NaPSn (P3m1) / HSE / calculated band-gap energy 1.15 eV; vs experiment: NaPSn (P63mc): optical gap 0.95 eV (from a Tauc plot for an indirect gap, at an unstated temperature, by diffuse reflectance)